Simulation summary

HfZrSnS6 in No. 8 (+1% (001) biaxial strain) was studied in r2SCAN+D3(BJ), where its atomic volume equals 23.2 Å^3/atom. RbCdYF6 in P312 was studied in BEEF-vdW, where its atomic volume equals 21.1 Å^3/atom. Within r²SCAN, ordered In0.2Al0.8As0.2Sb0.8 in No. 160 (-1.5% axial strain in the [11-20] direction) is found to have an atomic volume of 29.0 Å^3/atom. NbMoRuNi in No. 2 was studied in r²SCAN, where its atomic volume equals 14.3 Å^3/atom. ordered BaZr0.5Ti0.5N2 in No. 99 was studied in r²SCAN, where its atomic volume equals 17.1 Å^3/atom. Within r²SCAN, SrZn2P2 in No. 139 is found to have an atomic volume of 20.0 Å^3/atom. NaLaTiO4 in P4/nmm was studied in HSE06, where its atomic volume equals 13.2 Å^3/atom. Within SevenNet-l3i5 (machine-learned potential), IrGaGe in No. 216 is found to have an atomic volume of 17.5 Å^3/atom. Mn4Pt3Ni in No. 123 was studied in HSE06, where its atomic volume equals 14.7 Å^3/atom. Within HSE06, elpasolite-type Cs2NaAlF6 (+1% (001) biaxial strain) is found to have an atomic volume of 16.4 Å^3/atom. In the lab, unstrained Cs2NaAlF6 (R-3m) shows a volume of 16.46 Å³/atom (diffraction). In2Al2NP3 in No. 25 (+3% axial strain in the [010] direction) was studied in HISS, where its atomic volume equals 19.8 Å^3/atom. CuIn in No. 194 (+1.5% axial strain in the [1-100] direction) was studied in r2SCAN+D3(BJ), where its atomic volume equals 18.3 Å^3/atom. Within PBEsol, Cs2MgH4 in No. 139 is found to have an atomic volume of 18.7 Å^3/atom. Experimentally, Cs2MgH4 (Pnma) has a volume of 23.59 Å³/atom (diffraction). Within HISS+SOC, Sr2ThCu2S5 in No. 12 is found to have an atomic volume of 22.6 Å^3/atom. Within HSE06, K3SbTe3 in No. 160 is found to have an atomic volume of 40.7 Å^3/atom. Measurements on K3SbTe3 (P213) find a volume of 40.09 Å³/atom (diffraction). Within r²SCAN, Ca2Rh2Ag in No. 71 is found to have an atomic volume of 21.0 Å^3/atom.